Computed values

In experiments on BiYO3 (defective fluorite-type cubic, Fm-3m), the smallest direct gap is 3.6 eV (film, spectroscopic ellipsometry and optical transmission). We ran DFT-HSE06 on BiYO3 (0001) (space group R-3, rhombohedral) (9.8 Å film) and found that its calculated smallest direct gap is 3.855 eV.
We ran DFT-PBEsol on the (110) surface of SrPo (space group Fm-3m) (11.9 Å film) and found that its calculated smallest direct gap is 0.977 eV.
When CuBSSe (010) (space group Cc, monoclinic) (3.6 Å film) is calculated with DFT-HSE06, the calculated smallest direct gap is 2.813 eV.
When Bi2CaO4 (110) (space group C2/m, monoclinic) (13.3 Å film) is calculated with DFT-HSE06, the calculated smallest direct gap is 3.162 eV.
We ran DFT-HSE06 on SnPbS2 (100) (space group Pmmn, orthorhombic) (8.2 Å film) and found that its calculated smallest direct gap is 1.667 eV.
When lutetium tantalate (space group C2/m, monoclinic) is calculated with HSEsol+SOC, the calculated smallest direct gap is 5.916 eV.
We ran DFT-HSE06 on BiCaO2I (110) (space group Cmcm, orthorhombic) (10.5 Å film) and found that its calculated smallest direct gap is 4.093 eV.
We ran DFT-r2SCAN on SnCdTlKTe4 (010) (space group I222, orthorhombic) (8.4 Å film) and found that its calculated smallest direct gap is 1.750 eV.
When the (100) surface of Rb2KTcO4 (space group I-4) (6.3 Å film) is calculated with DFT-HSE06, the calculated smallest direct gap is 1.988 eV.
In the lab, AgGaTe2 (chalcopyrite, I-42d) shows a band gap of 1.32 eV (298 K, direct). When silver gallium telluride (space group P2_1/c, monoclinic) is calculated with HISS+SOC, the calculated smallest direct gap is 1.428 eV.
When SnPtSe (space group Pca2_1, orthorhombic) is calculated with HSEsol+SOC, the calculated smallest direct gap is 0.834 eV and the hole mass (harmonic mean over directions) is 0.373 m_e.
When PdCs2H2 (space group Pnnm, orthorhombic) is calculated with HISS+SOC, the calculated smallest direct gap is 2.695 eV.
We ran DFT-HSE06 on CdBeO2 (110) (space group I-42d, tetragonal) (4.9 Å film) and found that its calculated smallest direct gap is 3.395 eV.
We ran DFT-r2SCAN on HgRb2GeSe4 (100) (space group I-4, tetragonal) (7.7 Å film) and found that its calculated smallest direct gap is 1.799 eV.
We ran DFT-HSE06 on the (010) surface of BaHOCl (space group Pnma) (4.8 Å film) and found that its calculated smallest direct gap is 5.814 eV.
We ran HSE12+SOC on ordered Mg0.4Zn0.6S0.8Te0.2 (11-20) (space group R3m, rhombohedral) (3.9 Å film) and found that its calculated smallest direct gap is 3.733 eV.
We ran DFT-HSE06 on the (001) surface of Cd3O2Cl2 (space group P21/c) (6.0 Å film) and found that its calculated smallest direct gap is 3.069 eV.
As measured, bulk CuAlSe2 (I-42d) has a band gap of 2.6 eV. We ran HSE12 on copper aluminum diselenide (101) (space group P4_2/m, tetragonal) (16.7 Å film) and found that its calculated smallest direct gap is 3.613 eV.
We ran DFT-HSE06 on BiCuBaSe3 (010) (space group P2_1/m, monoclinic) (4.2 Å film) and found that its calculated smallest direct gap is 2.310 eV.
We ran rMS-RPBEl on a film with its surfaces parallel to the (001) planes of ZnNaKSe2 (about 8 Å thick (on the ordered crystal's own axes)) and found that its calculated smallest direct gap is 2.480 eV.
When a sheet of BiTe2 (space group C2/m) (2 layers) is calculated with HSE06+D3(BJ), the calculated smallest direct gap is 1.298 eV and the hole mass (harmonic mean over directions) is 0.189 m_e.
When ordered Ga0.2Al0.8P0.4Sb0.6 (010) (space group Cm, monoclinic) (4.2 Å film) is calculated with DFT-HSE06, the calculated smallest direct gap is 2.327 eV.
When the (11-20) surface of Ga2PSb (space group P3m1) (8.1 Å film) is calculated with DFT (LDA), the calculated smallest direct gap is 1.302 eV.
We ran HSEsol on the (010) surface of SrCF (space group C2/m) (10.2 Å film) and found that its calculated smallest direct gap is 4.576 eV.
When a nanosheet of Hf3S4Se2 (space group P31m, trigonal) (2 layers) is calculated with HSEsol, the calculated smallest direct gap is 2.276 eV.
When ScAcTeO6 (space group P312, trigonal) is calculated with DFT-HSE06, the calculated smallest direct gap is 4.878 eV.
When the (10-10) surface of Ra2SrPo3 (space group P-3m1) (8.7 Å film) is calculated with HISS, the calculated smallest direct gap is 1.860 eV.
When ordered CdSe0.5Te0.5 (100) (space group P4/nmm, tetragonal) (4.2 Å film) is calculated with DFT-HSE06, the calculated smallest direct gap is 1.360 eV.
We ran DFT-r2SCAN on LaYCrN4 (space group P21/m) and found that its calculated smallest direct gap is 1.665 eV.
When the (100) surface of SrAu2SiSe4 (space group I222) (9.8 Å film) is calculated with SCAN+rVV10, the calculated smallest direct gap is 1.822 eV.
We ran N12-SX on the (110) surface of Sr2PtH6 (space group Cmce) (10.2 Å film) and found that its calculated smallest direct gap is 2.849 eV.
We ran DFT-HSE06 on the (100) surface of BaNiO2 (space group Cmcm) (11.3 Å film) and found that its calculated smallest direct gap is 1.865 eV.